Computed values

Q: What does r²SCAN+rVV10 give for rhombohedral B₆CsO₁₂Ta (No. 167)?
A: The formation energy is -2.71 eV per atom.

Task: estimate the r2SCAN meta-GGA result for orthorhombic CFGdN₂ (No. 63).
Answer: max. atomic moment 6.88 μ_B, spontaneous magnetization 0.00 T and energy of the lowest non-ferromagnetic order relative to the ferromagnetic state -1 meV per magnetic atom

Q: What does r²SCAN+rVV10 give for trigonal BiNaTe₄Zn₂ (No. 164)?
A: The magnetization M is 0.00 μB per atom.

Q: What does r²SCAN+rVV10 give for monoclinic Mo₂O₈RbSb (No. 15)?
A: The magnetization M is 0.00 μB per atom.

Task: estimate the strained cells' levels (r²SCAN, without spin-orbit coupling) result for MoSeS (P-3m1) (temperature: 300, bands: hse06, carriers: holes, doping: 19).
Answer: deformation potential E_def of the valence band 4.1 eV

Task: estimate the a learned potential, Reuss's bound at 300 K, on a structure that the potential relaxed and DFT didn't result for tetragonal CsKPb₂Tl₂ (No. 99).
Answer: MLFF Reuss bound on the bulk modulus at T = 300 K 14.6 GPa

Task: estimate the optB86b-vdW result for hexagonal SSeW (No. 187).
Answer: formation energy -0.71 eV per atom

Q: What does r²SCAN+rVV10 give for hexagonal MgNaSn (No. 194)?
A: The formation energy is -0.21 eV per atom.

Q: What does time-dependent r²SCAN give for pyrite CoS₂?
A: The main EELS peak energy (TDDFT) is 24.1 eV.

Task: estimate the PBEsol with the coupling to phonons result for BiPtBr (P4/nmm).
Answer: Sommerfeld coefficient 3.69 mJ/(mol K²)

Task: estimate the r²SCAN+rVV10 result for cubic AgI₆Rb₂Rh (No. 225).
Answer: average volume per atom 36.0 Å3/atom

Q: What does r2SCAN meta-GGA give for orthorhombic Cs₂PtTe₂ (No. 71)?
A: The high-frequency dielectric constant is 6.21.

Task: estimate the r2SCAN meta-GGA result for ScO(OH) (Pmn21).
Answer: calculated density 3.41 g/cm^3, energy relative to competing phases 12 meV per atom and cohesion energy 5.82 eV per atom
Experiment gives ScO(OH) (orthorhombic, Cmcm) a density of 3020 kg/m³.

Q: What does r²SCAN+rVV10 give for tetragonal AuNa₃Te (No. 129)?
A: The calculated density is 4.80 g/cm^3, the energy relative to competing phases is 71 meV per atom, the cohesion energy is 2.65 eV per atom and the D(E_F) is 0.02 per eV per atom.

Task: estimate the r²SCAN+rVV10 result for orthorhombic CaO₅Te₂ (No. 42).
Answer: average volume per atom 14.5 Å3/atom
Experiment gives CaO5Te2 (P21/c) a volume of 16.87 Å³/atom (293 K, diffraction).

Task: estimate the r²SCAN+rVV10 result for Al2SnO4 (Ama2).
Answer: formation energy -2.72 eV per atom